DFT results

Compound; Space group; Theory; Remark; Result; experimental value
Mn15Si26; I-42d; r2SCAN; -; formation energy -0.24 eV atom⁻¹; -
Er211 (BaEr₂CuO₅); Pnma; PBE+D3; of the electrons alone, at long wavelengths; "index of refraction (n) 2.55; Δn 0.537"; -
α-cadmium phosphide; P4₂/nmc; optB88-vdW; -; formation energy -0.06 eV atom⁻¹; formation enthalpy = -27.4 kcal/mol (298 K)
barium copper sulfur fluoride (BaCuSF); P4/nmm; HSE06; -; "lattice parameter along the a axis 4.115 Å; c 9.066 Å"; a = 4.123, c = 9.033 Å
LuMnO3; P63cm; revPBE+D3; -; net spin moment 0.27 μB per atom; -
B2 YMg; Pm-3m; vdW-DF3-opt2; -; lattice parameter along the a axis 3.769 Å; a = 3.789 Å (diffraction)
C15 LaPt2; Fd-3m; MS2; -; formation energy -1.08 eV atom⁻¹; -
rocksalt barium selenide; -; r2SCAN0; -; high-frequency relative permittivity 4.40; electronic permittivity = 4.97 (rock-salt)
CaB3O3(OH)5·4H2O; P21/c; BEEF-vdW; -; calculated minimum direct energy gap 4.86 eV; -
pyrochlore Os₂KO₆; -; LAK; -; Os spin moment 1.06 μB; -
spinel cadmium indium sulfide; -; HSE06+D3; -; high-frequency relative permittivity 6.03; electronic permittivity = 6.5
fayalite (iron orthosilicate); -; BEEF-vdW; -; atomic volume 11.3 A^3/atom; volume = 11.01 Å³/atom (diffraction)
chalcopyrite silver aluminum telluride; -; BEEF-vdW; -; "lattice parameter along the a axis 6.491 Å; c 12.226 Å"; a = 6.309, c = 11.85 Å (chalcopyrite, 298 K)
alpha-tin; Fd-3m; revPBE+D3; -; "transverse optical phonon frequency at the Γ point 185 cm-1; Γ-point LO phonon wavenumber 185 cm-1"; zone-centre TO phonon = 197 cm⁻¹ (α, 300 K), zone-centre LO phonon = 200 cm⁻¹ (298 K, semiconducting form)
disodium octaborate (Na₂B₈O₁₃); P2₁/c; r2SCAN; -; "lattice parameter along the a axis 8.380 Å; lattice constant b 17.788 Å; c 6.502 Å; β 97.52 degrees"; -
Zr2Ag; I4/mmm; PBEsol; -; atomic volume 20.6 A^3/atom; volume = 21.08 Å³/atom (diffraction)